Calculated properties

orthorhombic barium disilicide
functional: DFT-HSE06
theoretical minimum vertical band gap: 1.383 eV
observed: BaSi2 (Pnma): smallest direct gap = 1.39 eV (film, 500 nm, 295 K, direct absorption edge from photocurrent spectrum)

SnPb2S3 (Pmmn), +1% biaxial strain in the (001) plane, other dimensions held
functional: DFT-r2SCAN
theoretical E_g: 0.86 eV

AuNb6Ti (Amm2)
functional: PET-MAD-S 1.6 (machine-learned potential)
E_form: -0.09 eV/atom

Ta2V2HfCr7Mo4 (I-42m)
functional: DFT-r2SCAN
D_calc: 10.26 g/cm³
mean nearest-neighbour (NN) spacing: 2.602 Å
a-axis lattice constant: 6.079 Å
c-axis lattice parameter: 12.18 Å
⟨d_NN⟩ (Hf site, 8-fold coordination): 2.676 Å